First-principles data

According to GFN1-xTB (tight binding), a sheet of WMoSe4 (+2% biaxial strain in its plane) has an electron band mass of 0.52 m₀. At the r²SCAN level, a freestanding sheet of ZrSSe shows an electron band mass of 0.44 m₀. At the PBE level, monoclinic In₃Ga₃Al₂N₈ (Cm) shows an electron band mass of 0.12 m₀. At the PBE level, rhombohedral CdScInO₄ (R3m) (uniaxial strain ε = +3% along [0001]) shows an electron band mass of 0.24 m₀. According to rev-vdW-DF2, tetragonal Mg₂SnSiN₄ (I4̄) has an electron band mass of 0.26 m₀. According to PBE, tetragonal KBa₄P₃O (I4/mcm) has an electron band mass of 0.78 m₀. At the PBE level, orthorhombic SnTiO₂S₂ (Cmmm) shows an electron band mass of 0.39 m₀. According to PBEsol, orthorhombic Pb₂ScNbO₆ (Amm2) (uniaxial strain ε = +0.5% along [100]) (remark: doubtful) has an electron band mass of 0.97 m₀. At the r²SCAN level, tetragonal ordered Hf₀.₂₅Zr₀.₇₅O₂ (I4̄2m) shows an electron band mass of 0.87 m₀. According to PBE, cubic Cs₂KScI₆ (Fm3̄m) (remark: doubtful) has an electron band mass of 2.09 m₀. At the GLLB-SC level, trigonal InAlSeTe (P3m1) ((0001) in-plane biaxial strain of -0.8%) (remark: doubtful) shows an electron band mass of 0.45 m₀. In the lab, SiO2 (amorphous) shows an electron mass of 0.5 m_e (film, tunnelling effective mass, thermally grown thin oxide, Fowler-Nordheim tunnelling). At the PBE level, monoclinic SiO₂ (C2/c) (+1.6% equibiaxial strain in (010), other strain components zero) shows an electron band mass of 0.55 m₀. According to PBEsol, cubic PbTi₂SnO₆ (Fm3̄m) (remark: doubtful) has an electron band mass of 0.65 m₀. At the mBJ level, tetragonal Li₄PbSe₂I₂ (P4/mmm) shows an electron band mass of 0.33 m₀. Experimentally, WO3 (P21/c) has an electron mass of 0.9 m_e (298 K, approximate value). According to PBE, monoclinic WO₃ (P2₁/c) (remark: doubtful) has an electron band mass of 0.35 m₀. Experimentally, In0.5Ga0.5P (alloy, F-43m) has an electron mass of 0.092 m_e (film, optically detected cyclotron resonance). According to PBEsol, monoclinic ordered In₀.₅Ga₀.₅P (Cm) (at a pressure of 1 GPa) has an electron band mass of 0.09 m₀. According to PBEsol, Ge2NPO (Cc) (+1.2% biaxial strain in the (001) plane) has an electron band mass of 0.27 m₀. According to optB88-vdW, Al2SeS (R3m) has an electron band mass of 0.48 m₀. At the r²SCAN level, rhombohedral CdSiO₃ (R32) (at the lattice parameters of ZnSiO₃) shows an electron band mass of 0.38 m₀. According to LDA, monoclinic Li₂ScBiS₄ (C2/m) (remark: doubtful) has an electron band mass of 0.94 m₀. At the r²SCAN level, hexagonal Sc₂InGaO₆ (P6̄m2) shows an electron band mass of 0.43 m₀. According to r²SCAN, SnSi5C6 (Cm) (+1.2% biaxial strain in the (001) plane) (remark: doubtful) has an electron band mass of 0.30 m₀. According to GLLB-SC, monoclinic InGa₂Al₃P₆ (Pm) (remark: doubtful) has an electron band mass of 0.42 m₀. At the revTPSS level, CdZnTe2 (P-4m2) (-2% biaxial strain in the (001) plane) shows an electron band mass of 0.09 m₀. At the vdW-DF-C09 level, MnNiF4 (Cmmm) (remark: doubtful) shows an electron band mass of 2.45 m₀. At the PBEsol level, orthorhombic SnSi₂O₆ (C222) (at the lattice parameters of GeSi₂O₆) shows an electron band mass of 0.62 m₀. At the WC level, In2GaAlO6 (P-6m2) (-0.75% biaxial strain in the (0001) plane) shows an electron band mass of 0.24 m₀. According to r²SCAN, cubic CoRh₂O₄ (Fd3̄m) ((001) in-plane biaxial strain of -2%) has an electron band mass of 0.52 m₀. According to PBEsol, cubic Mg₂HfZrO₆ (Fm3̄m) has an electron band mass of 0.24 m₀. According to r²SCAN, cubic MgCdIn₄S₈ (F4̄3m) (at the lattice parameters of MgCdIn₄Se₈) has an electron band mass of 0.13 m₀. In the lab, Si3N4 (amorphous) shows an electron mass of 0.5 m_e (film, approximate value). At the GFN1-xTB (tight binding) level, gamma-Si₃N₄ (+2.4% equibiaxial strain in (001), other strain components zero) shows an electron band mass of 0.97 m₀. At the PBE+D3(BJ) level, Al3As2Sb (I-4m2) (remark: doubtful) shows an electron band mass of 0.34 m₀.